Calculated properties

With PET-MAD-S 1.6+D3(BJ) (machine-learned potential), we obtain for Sb₂Te₃ (space group R-3m, rhombohedral) (+3% (0001) biaxial strain) (remark: without LO-TO splitting) a highest optical phonon frequency at Γ of 168 cm⁻¹. In the lab, unstrained Sb2Te3 (rhombohedral, R-3m) shows a highest zone-centre phonon of 165 cm⁻¹ (Raman spectroscopy).

Calculations on LiCl (space group Pm-3m, cubic) with DFT (r2SCAN) yield a V/N of 17.2 Å3/atom. In the lab, LiCl (Fm-3m) shows a volume of 17.00 Å³/atom (diffraction).

Calculations on CuGaS₂ (space group P4/mmm, tetragonal) with DFT (PBEsol) yield an incompressibility of 108 GPa. Experiment gives CuGaS2 (chalcopyrite, I-42d) a bulk modulus of 94 GPa.

Calculations on AuVO₂ (space group R-3m, rhombohedral) with MACE-MPA-0 (machine-learned potential) yield a V/N of 17.4 Å3/atom.

Calculations on Ni₃Ag₃Sn₂ (space group Pmm2, orthorhombic) with optB88-vdW yield a density of states within about 0.2 eV of the Fermi energy of 0.621 states/eV per atom.

With PBE+D3(BJ), we obtain for In2CS (space group P3m1) (+2% biaxial strain in the (0001) plane, other dimensions held) a theoretical VBM–CBM gap of 0.00 eV.

With DFT (PBE), we obtain for Zr₄CN₃ (space group Cmmm, orthorhombic) (remark: doubtful: it includes the strain energy of another functional's geometry) a ΔHf of -1.58 eV per atom.

Calculations on ordered Zr₀.₂₅Hf₀.₇₅Si₂ (space group Amm2, orthorhombic) with DFT (r2SCAN) yield a density of states within about 0.4 eV of the Fermi energy of 0.221 states/eV per atom.